[DFT-PBEsol] stishovite (SiO2) [P42/mnm], under +1% of biaxial strain in the (001) plane: calculated widest gap near the Fermi level = 5.196 eV, calculated gap between filled and empty levels = 5.196 eV [expt.: unstrained SiO2 (P42/mnm): optical gap = 8.75 eV (single crystal, 290 K, optical absorption threshold)]
[DFT-r2SCAN] FeCoNi [P3m1]: density of states within about 0.4 eV of the Fermi level = 0.948 states/eV per atom, spin polarisation near the Fermi level = -72.48 %, largest spin moment on one atom = 2.897 μB
[DFT-PBEsol] monoclinic In6Ga6P9Sb2As [Pm]: density = 4.884 g/cm³, mean distance to the nearest neighbour = 2.442 Å, lattice constant a = 7.086 Å, lattice constant b = 8.197 Å, lattice constant c = 9.979 Å, β of the conventional cell = 90.56 °
[DFT-r2SCAN] CrSi2-type niobium digermanide, (0001) face, slab thickness = 4.5 Å: density of states within about 0.2 eV of the Fermi level = 0.668 states/eV per atom